Computed values

spinel cobalt gallate by Boltzmann equation in the hybrid HSE06 → share of the lattice thermal conductivity that is tunnelling between modes at 300 K by the Boltzmann equation in HSE06 3.50 %, mean width of the phonons, as a share of their frequency, at 300 K by the Boltzmann equation in HSE06 1.57 %
NaReF6 (P42/mcm) by DFT (r2SCAN) (remark: the magnetic order is undecided) → magnetic moment 0.0 μB/atom
TbPtIn (#189) by DFT (r2SCAN) (remark: 4f moments left out) → magnetic moment 0.0 μB/atom
Sc2GeSe (#141) by r2SCAN+rVV10 → density 4.87 g/cm³, energy above competing phases -2 meV/atom, cohesive energy 5.24 eV/atom, states at Fermi level 0.14 per eV per atom
Si3As4 (#215) by r2SCAN+rVV10 → lattice thermal conductivity along a at 300 K by the Boltzmann equation in r2SCAN 20.43 W/(m K), lattice thermal conductivity along b at 300 K by the Boltzmann equation in r2SCAN 20.43 W/(m K), lattice thermal conductivity along c at 300 K by the Boltzmann equation in r2SCAN 20.43 W/(m K), free path beyond which half of the heat is carried at 300 K by the Boltzmann equation in r2SCAN 87.9 nm, mean lattice thermal conductivity with one isotope of each element at 300 K by the Boltzmann equation in r2SCAN 20.72 W/(m K), share of the heat-carrying phonons' scattering that is by four-phonon collisions at 300 K by the Boltzmann equation in r2SCAN 5.0 %
Zr3Ag4Zn2 (#66) by r2SCAN+rVV10 → magnetic moment 0.0 μB/atom
Ca2FeO3Cl (#129) by hybrid DFT (HSE06) → theoretical least direct gap 3.90 eV [experiment: band gap = 2.19 eV (ellipsometry)]
Hg3ZrS2Cl6 (P21/c) by r2SCAN+rVV10 → bulk modulus 26 GPa